We ran r2SCAN on a sheet of WMoSe4 (+3% biaxial strain in its plane) and found that its lowest optical phonon at the zone centre (negative if imaginary) is 97.67 cm⁻¹.
When vacancy-ordered double perovskite Rb2SnCl6 [Fm-3m] (+1.5% uniaxial strain along [110]) is calculated with r2SCAN, the lowest optical phonon at the zone centre (negative if imaginary) is 19.98 cm⁻¹, the mean electronic relative permittivity is 2.723 and the long-wavelength refractive index (mean over directions) is 1.650. Measurements on unstrained Rb2SnCl6 (Fm-3m) find a refractive index of 1.665 (powder, at 589 nm, grain immersion in white light).
We ran GFN1-xTB (tight binding) on B2PN [P-4m2] (-0.8% biaxial strain in the (001) plane) and found that its lowest optical phonon at the zone centre (negative if imaginary) is 388.3 cm⁻¹.
When CCd<sub>2</sub> [Fm-3m, #225] is calculated with MACE-MPA-0 (machine-learned potential), the lowest optical phonon at the zone centre (negative if imaginary) is 103.2 cm⁻¹.
When Cd3Zn3STe5 [Cm] is calculated with PET-OMAD-S (machine-learned potential), the lowest optical phonon at the zone centre (negative if imaginary) is 28.12 cm⁻¹.
We ran GFN1-xTB (tight binding) on CuPt-ordered In<sub>0.5</sub>Ga<sub>0.5</sub>P (+1.5% uniaxial strain along [0001], other dimensions held) and found that its lowest optical phonon at the zone centre (negative if imaginary) is 56.73 cm⁻¹.
We ran PBEsol on wurtzite InAs [P63mc] (-3% biaxial strain in the (0001) plane, other dimensions held) and found that its lowest optical phonon at the zone centre (negative if imaginary) is 34.49 cm⁻¹.
We ran MACE-MPA-0 (machine-learned potential) on a sheet of TaSe2 (+1.5% uniaxial strain along a shortest lattice vector, other dimensions held) and found that its lowest optical phonon at the zone centre (negative if imaginary) is 126.2 cm⁻¹.
When Sc8InGaN10 [P-1] is calculated with MACE-MPA-0 (machine-learned potential), the lowest optical phonon at the zone centre (negative if imaginary) is 100.9 cm⁻¹.
When CdLi<sub>2</sub>Sn [Fm-3m, #225] is calculated with revPBE, the lowest optical phonon at the zone centre (negative if imaginary) is 72.98 cm⁻¹.
When ordered Sn<sub>0.5</sub>Ge<sub>0.5</sub>O [P4/nmm, #129] is calculated with rev-vdW-DF2, the lowest optical phonon at the zone centre (negative if imaginary) is 31.59 cm⁻¹.
We ran PBEsol on SnSiO4 [I41md] (remark: doubtful) and found that its lowest optical phonon at the zone centre (negative if imaginary) is 107.6 cm⁻¹.
When MnO<sub>6</sub>Pb<sub>2</sub>Ti [Fm-3m, #225] is calculated with SevenNet-l3i5 (machine-learned potential) (remark: not the ground state), the lowest optical phonon at the zone centre (negative if imaginary) is -94.04 cm⁻¹.
We ran PBEsol on ScAlN2 [P4/mmm] (+0.8% biaxial strain in the (110) plane) and found that its lowest optical phonon at the zone centre (negative if imaginary) is 135.3 cm⁻¹.
We ran SevenNet-l3i5 (machine-learned potential) on Cd<sub>2</sub>NbO<sub>6</sub>Y [Fm-3m, #225] and found that its lowest optical phonon at the zone centre (negative if imaginary) is -269.0 cm⁻¹.
When ordered Si<sub>0.5</sub>Sn<sub>0.5</sub> [R-3m, #166] is calculated with GFN1-xTB (tight binding), the lowest optical phonon at the zone centre (negative if imaginary) is 35.94 cm⁻¹.
We ran GFN1-xTB (tight binding) on ordered Ge<sub>0.9</sub>Si<sub>0.1</sub> [I-4m2, #119] (+0.75% shear strain between [100] and [001]) and found that its lowest optical phonon at the zone centre (negative if imaginary) is 50.05 cm⁻¹.
We ran PBEsol on wurtzite magnesium selenide [P6<sub>3</sub>mc, #186] and found that its lowest optical phonon at the zone centre (negative if imaginary) is 53.71 cm⁻¹ and its mean electronic relative permittivity is 4.725. In experiments on MgSe (rock salt, Fm-3m), the electronic permittivity is 5.9.
We ran optB88-vdW on 1T-SSeTi and found that its lowest optical phonon at the zone centre (negative if imaginary) is 118.0 cm⁻¹.
We ran PET-MAD-S 1.6 (machine-learned potential) on a free-standing 2D crystal of HfSSe (+0.5% biaxial strain in its plane) and found that its lowest optical phonon at the zone centre (negative if imaginary) is 115.7 cm⁻¹.
When InN<sub>8</sub>Sc<sub>4</sub>Y<sub>3</sub> [Pmmm, #47] is calculated with PET-OMat-S (machine-learned potential), the lowest optical phonon at the zone centre (negative if imaginary) is 46.36 cm⁻¹.
When Cd2SnGeO6 [R3] is calculated with SevenNet-l3i5+D3(BJ) (machine-learned potential), the lowest optical phonon at the zone centre (negative if imaginary) is 68.82 cm⁻¹.
We ran PBE on B<sub>13</sub>Si<sub>2</sub> [R-3m, #166] and found that its lowest optical phonon at the zone centre (negative if imaginary) is -234.3 cm⁻¹.
We ran PBEsol on Ni<sub>3</sub>Pd [Fm-3m, #225] and found that its lowest optical phonon at the zone centre (negative if imaginary) is 178.7 cm⁻¹.
When alpha-cesium perrhenate is calculated with PBEsol, the lowest optical phonon at the zone centre (negative if imaginary) is -57.42 cm⁻¹, the mean electronic relative permittivity is 2.664, the long-wavelength refractive index (mean over directions) is 1.632 and the birefringence (extraordinary less ordinary index) is -0.004.
When CuPt-ordered InGaAs2 [R3m] (+3.6% biaxial strain in the (0001) plane) is calculated with PBEsol, the lowest optical phonon at the zone centre (negative if imaginary) is 48.13 cm⁻¹.
We ran r2SCAN on AlAs<sub>3</sub>In<sub>2</sub> [I-4m2, #119] (-2.4% biaxial strain in the (110) plane) and found that its lowest optical phonon at the zone centre (negative if imaginary) is 51.43 cm⁻¹.
We ran PBE+D3(BJ) on WSSe [P-6m2] (-0.8% biaxial strain in the (0001) plane) and found that its lowest optical phonon at the zone centre (negative if imaginary) is 19.96 cm⁻¹.
When C<sub>7</sub>Si [P-43m, #215] (+2% biaxial strain in the (001) plane) is calculated with PBE, the lowest optical phonon at the zone centre (negative if imaginary) is 518.6 cm⁻¹ and the mean electronic relative permittivity is 6.586.
When ordered Si<sub>0.5</sub>Ge<sub>0.5</sub> [P3m1, #156] (+2.4% uniaxial strain along [11-20]) is calculated with Tersoff (force field), the lowest optical phonon at the zone centre (negative if imaginary) is 76.92 cm⁻¹.
When O<sub>6</sub>SnSrTi<sub>2</sub> [P4/mmm, #123] is calculated with SevenNet-0 (machine-learned potential), the lowest optical phonon at the zone centre (negative if imaginary) is -188.4 cm⁻¹.
When FMg<sub>2</sub>MoP<sub>2</sub> [P-6m2, #187] is calculated with PET-MAD-S 1.6 (machine-learned potential), the lowest optical phonon at the zone centre (negative if imaginary) is 84.73 cm⁻¹.